crystal & symmetry & case & experiment & functional & volume [Å³ per atom] \\
\hline
Cl₂F₂Mn & P2/c, #13 & at 4.5 GPa & - & vdW-DF2 & 16.5 \\
TaRu5Al4 & P4/mmm & - & - & HSE06 & 13.7 \\
Mg₂Se₅Zn₃ & I4/mmm, #139 & - & - & r2SCAN & 19.5 \\
BaAuIn2Ge & I4mm & - & - & r2SCAN & 26.0 \\
Al₃As₂P & I-4m2, #119 & -0.8% biaxial strain in the (110) plane & - & GFN1-xTB (tight binding) & 21.4 \\
N₂SiZn & I-42d, #122 & at 3 GPa & - & PBEsol & 10.1 \\
F₆PbZn & R-3, #148 & - & volume 13.86 Å³/atom (diffraction) & MACE-MPA-0 (machine-learned potential) & 15.5 \\
Li2NaTaS4 & P-42m & +1.5% biaxial strain in the (001) plane & - & r2SCAN & 32.7 \\